Task: estimate the PBEsol result for alpha-AlF3 (space group No. 167) (remark: doubtful).
Answer: hole effective mass (harmonic mean over directions) 4.104 m_0

Q: What does PBEsol give for monoclinic ZrO2 (at 12 GPa) (remark: doubtful)?
A: The hole effective mass (harmonic mean over directions) is 1.418 m_0.

Task: estimate the AM05 result for ScBr3 (space group No. 221) (remark: doubtful).
Answer: hole effective mass (harmonic mean over directions) 1.291 m_0

In the lab, unstrained GaP (F-43m) shows a hole mass of 0.5 m_e (298 K), a shear modulus of 55.3 GPa (isotropic average of measured elastic constants) and a Young's modulus of 142 GPa.
Task: estimate the PBEsol result for 3C-GaP (-1.6% biaxial strain in the (001) plane).
Answer: hole effective mass (harmonic mean over directions) 0.211 m_0, G_Hill 53.50 GPa, Hill-averaged Young's modulus 134.5 GPa, strain energy E_s 4.955 meV per atom and avg. in-plane stress (+ = tension) -2.415 GPa

Q: What does PBEsol give for KYTe2 (space group R-3m)?
A: The hole effective mass (harmonic mean over directions) is 0.314 m_0, the G_Hill is 18.56 GPa, the Hill-averaged Young's modulus is 46.27 GPa, the second-order elastic constant C11 is 59.35 GPa and the second-order elastic constant C12 is 16.12 GPa.

Q: What does PBE+SOC give for B3 BeTe (-0.5% uniaxial strain along [111])?
A: The hole effective mass (harmonic mean over directions) is 0.259 m_0.

Q: What does r²SCAN give for half-Heusler NiScSb (at 7.5 GPa)?
A: The hole effective mass (harmonic mean over directions) is 0.337 m_0.

Task: estimate the r²SCAN result for half-Heusler HfPtGe (space group F-43m) (+0.8% uniaxial strain along [001]).
Answer: hole effective mass (harmonic mean over directions) 0.305 m_0, strain energy E_s 0.501 meV per atom and uniaxial stress σ (positive in tension) 1.050 GPa

Task: estimate the WC result for α-BeO (at 6 GPa).
Answer: hole effective mass (harmonic mean over directions) 0.897 m_0

Q: What does GLLB-SC give for hexagonal Na3Sb (space group No. 194)?
A: The hole effective mass (harmonic mean over directions) is 0.450 m_0.

Q: What does PBEsol+D3(BJ) give for AlBPSb (space group No. 156) (at 9 GPa)?
A: The hole effective mass (harmonic mean over directions) is 0.305 m_0.

Task: estimate the PBE+D3(BJ) result for c-BAs (+4.5% uniaxial strain along [111], other dimensions held).
Answer: hole effective mass (harmonic mean over directions) 0.242 m_0, strain energy E_s 27.02 meV per atom and uniaxial stress σ (positive in tension) 13.60 GPa

Q: What does LDA give for GaBPSb (space group No. 156)?
A: The hole effective mass (harmonic mean over directions) is 0.240 m_0.

Task: estimate the PBEsol result for antifluorite Li2S (space group Fm-3m).
Answer: hole effective mass (harmonic mean over directions) 0.698 m_0, G_Hill 33.62 GPa, Hill-averaged Young's modulus 79.66 GPa, second-order elastic constant C11 85.85 GPa and second-order elastic constant C12 20.22 GPa

Task: estimate the r2SCAN+SOC result for antifluorite Li2Se (space group No. 225) (at 4 GPa).
Answer: hole effective mass (harmonic mean over directions) 0.568 m_0

Task: estimate the GLLB-SC result for 3R-InAgO2 (+3.6% biaxial strain in the (0001) plane) (remark: doubtful).
Answer: hole effective mass (harmonic mean over directions) 1.913 m_0